First-principles data

KAsBr6 (R-3) / r2SCAN+rVV10 / volume 29.8 Å³/atom
SrInGa (P6_3/mmc) / DFT (r2SCAN) / volume 29.2 Å³/atom
PbSO4 (lead sulfate) (Cmcm) / DFT (r2SCAN) / volume 15.2 Å³/atom
Na2PdCl4 (P4/m) / DFT (PBEsol) / volume 23.7 Å³/atom; vs expt.: Na2PdCl4 (P4/ncc): volume = 24.56 Å³/atom (diffraction)
K2Pd3Te4 (Fmmm) / r2SCAN+rVV10 / volume 29.2 Å³/atom
BeB2S4 (Pc) / DFT (r2SCAN) / volume 14.3 Å³/atom
InTi2Si2N5 (R-3m) / r2SCAN+rVV10 / volume 12.1 Å³/atom
MgBCH (P2/m) / DFT (r2SCAN) / volume 9.4 Å³/atom
CsIn(CO3)2 (R-3c) / DFT (r2SCAN) / volume 15.2 Å³/atom
Cs2SnAs2 (Ibam) / DFT (r2SCAN) / volume 40.5 Å³/atom; vs expt.: volume = 39.40 Å³/atom (diffraction)
CaIn2Te (I4/mmm) / DFT (PBEsol) / volume 30.2 Å³/atom
NaSrP (P4/nmm) / r2SCAN+rVV10 / volume 25.3 Å³/atom
MoPd4 (I4/m) / DFT (r2SCAN) / volume 14.8 Å³/atom
Na3PtH4 (Pmmm) / DFT (PBEsol) / volume 13.1 Å³/atom
TbPd2PtSi (P4mm) / DFT (r2SCAN) / volume 17.7 Å³/atom
Sc2C (discandium carbide) (P-3m1) / DFT (r2SCAN) / volume 18.1 Å³/atom
LaScF6 (R-3m) / DFT (r2SCAN) / volume 13.0 Å³/atom
LiAuF4 (lithium tetrafluoroaurate) (C2/c) / DFT (r2SCAN) / volume 12.8 Å³/atom; vs expt.: volume = 12.22 Å³/atom (diffraction)
LiN3 (C2/m) / r2SCAN+D4 / volume 10.5 Å³/atom
CuScS2 (P3m1) / hybrid DFT (HSE06) / volume 18.4 Å³/atom; vs expt.: volume = 18.40 Å³/atom (diffraction)
IrZn2 (Cmcm) / DFT (r2SCAN) / volume 13.7 Å³/atom
YBeAl3 (I4mm) / DFT (r2SCAN) / volume 17.4 Å³/atom
LuWRe (Imma) / DFT (r2SCAN) / volume 18.5 Å³/atom
TlSeH (P2_1/m) / DFT (r2SCAN) / volume 24.3 Å³/atom
RbTlO(CO3) (P-6) / DFT (r2SCAN) / volume 15.2 Å³/atom
BeTa2Se2 (P-3m1) / optB86b-vdW / volume 18.5 Å³/atom
rhombohedral YOF (R-3m) / r2SCAN+D4 / volume 13.0 Å³/atom; vs expt.: volume = 13.10 Å³/atom (diffraction)
LuCo3O6 (Cmcm) / DFT (r2SCAN) / volume 10.5 Å³/atom
OsPdAs4 (Fdd2) / DFT (PBEsol) / volume 17.7 Å³/atom
TlCu6S4 (I4/mmm) / DFT (r2SCAN) / volume 16.7 Å³/atom
RbNaTiSe3 (C2/c) / r2SCAN+rVV10 / volume 28.2 Å³/atom
Cs2BiGaBr6 (Fm-3m) / r2SCAN+rVV10 / volume 37.2 Å³/atom